{"compound": "cobalt silicide (Co3Si)", "space_group": "Fm-3m", "method": "MACE-MPA-0 (machine-learned potential)", "formation energy from the elements [eV/atom]": -0.25}
{"compound": "CuPd2Sn intermetallic", "space_group": "Fm-3m", "method": "HISS+SOC", "remark": "without LO-TO splitting", "highest optical phonon frequency at Γ [cm-1]": 181}
{"compound": "zinc zirconium titanium nitride (Zn3Zr2TiN6)", "space_group": "P31m", "method": "PET-OMat-S+D3(BJ) (machine-learned potential)", "transverse wave speed c_T in a polycrystalline solid [km/s]": 3.352, "Debye temperature (elastic) [K]": 492.9}
{"compound": "copper scandium aluminum selenide (Cu2ScAlSe4)", "space_group": "I-42m", "system": "biaxial ε_∥ = +1%, (001) plane", "method": "r²SCAN", "lowest zone-centre optic mode frequency (negative when imaginary) [cm-1]": 57.03, "direction-averaged optical dielectric constant": 7.543, "isotropically averaged refractive index n(λ → ∞)": 2.746}
{"compound": "B2GaP3", "space_group": "P3m1", "method": "r2SCANh", "computed VBM–CBM gap [eV]": 0.80}
{"compound": "Pd4Au intermetallic", "space_group": "Immm", "system": "biaxial ε_∥ = +1%, (010) plane", "method": "PBEsol", "computed VBM–CBM gap [eV]": 0.00}
{"compound": "barium tantalum oxide (Ba2Ta2O7)", "space_group": "C2/m", "method": "r²SCAN", "mass density [g/cm³]": 5.692, "mean NN distance [Å]": 2.004, "a-axis lattice constant [Å]": 6.845, "lattice parameter b [Å]": 11.15, "lattice parameter c [Å]": 5.892, "lattice angle β of the conventional cell [°]": 103.8}
{"compound": "Ru2Al3 intermetallic", "space_group": "P-3m1", "method": "r2SCAN+rVV10", "V/N [Å³/atom]": 15.2}
{"compound": "AgClSSr", "space_group": "P4/nmm", "system": "ε_[001] = +2.4%, uniaxial", "method": "r2SCAN+D3(BJ)-ATM", "static ε_r": 27.7}
{"compound": "ordered Mg0.5Zn0.5O", "space_group": "R-3m", "experimental value": "Mg0.5Zn0.5O (alloy, P63mc): band gap 4.5 eV (film)", "method": "PBEsol", "computed VBM–CBM gap [eV]": 2.60}
{"compound": "Ge2Si2TaV", "space_group": "C2/m", "method": "r2SCAN+SOC", "formation energy from the elements [eV/atom]": -0.20}
{"compound": "rhombohedral perovskite potassium metaniobate", "system": "biaxial ε_∥ = +2.4%, (11-20) plane", "experimental value": "unstrained KNbO3 (P4mm): volume 12.98 Å³/atom (diffraction)", "method": "r²SCAN", "V/N [Å³/atom]": 13.5}